DFT results

Formula; Symmetry; experiment; Theory; Remark; Result
Mo3Ba2O10; C2/m, No. 12; -; r2SCAN+U; -; "largest local moment 0.51 μB; magnetic polarization J 0.00 T; energy of the lowest non-ferromagnetic order relative to the ferromagnetic state -58 meV per magnetic atom"
Al4RhCeSi2; P4/mmm, No. 123; ordered moment 1.14 μB (for Ce, at 3.2 K, by neutron diffraction, on a powder); r2SCAN; the magnetic order is undecided; "largest local moment 0.91 μB; magnetic polarization J 0.08 T; abs((N_↑ − N_↓)/(N_↑ + N_↓)) at EF 3 %; energy of the lowest non-ferromagnetic order relative to the ferromagnetic state 0.0 meV per magnetic atom"